Calculated properties

Sn2Ge2Si3 [R3m], +1.6% biaxial strain in the (0001) plane by PBEsol → cell volume per atom 25 Å3/atom
MgHf3N4 [I4/mmm], +0.75% uniaxial strain along [001] by mBEEF → cell volume per atom 11 Å3/atom
intermetallic Hf2VIn [P4/mmm, no. 123] by r²SCAN → cell volume per atom 20 Å3/atom
C6H9N3S2 [P21, no. 4], under biaxial strain of +1.2% in the (001) plane by r2SCAN+D3(BJ)-ATM → cell volume per atom 12 Å3/atom
ruthenium iron oxide (RuFeO3) [R3c, no. 161] by CHGNet 0.3.0 (machine-learned potential) (remark: doubtful: it relaxed to a cell whose proportions differ from the given one's by over 8%) → cell volume per atom 11 Å3/atom
ordered MgHfPt2Sb0.5As1.5 [C2, no. 5], under biaxial strain of -0.8% in the (001) plane by PBEsol → cell volume per atom 19 Å3/atom
silica [P21/c, no. 14], under biaxial strain of -2.25% in the (100) plane by PBEsol → cell volume per atom 16 Å3/atom; vs observed: unstrained SiO2 (P3121): volume 12.62 Å³/atom (diffraction)
intermetallic VMoCo8 [P4/m, no. 83] by SevenNet-0 (machine-learned potential) → cell volume per atom 11 Å3/atom
Ti4RuFe3 [I4/mmm], I4/mmm order with 42% unlike pairs by PET-OMat-S (machine-learned potential) → cell volume per atom 13 Å3/atom
PbHg3Se3Te [Pmm2, no. 25] by PBEsol → cell volume per atom 33 Å3/atom
ordered Ga0.5Al0.5P0.625As0.375 [Pmm2, no. 25], at a pressure of 2 GPa by r²SCAN → cell volume per atom 21 Å3/atom
Pb2OPo [P4/nmm, no. 129] by PET-MAD-S 1.6 (machine-learned potential) → cell volume per atom 29 Å3/atom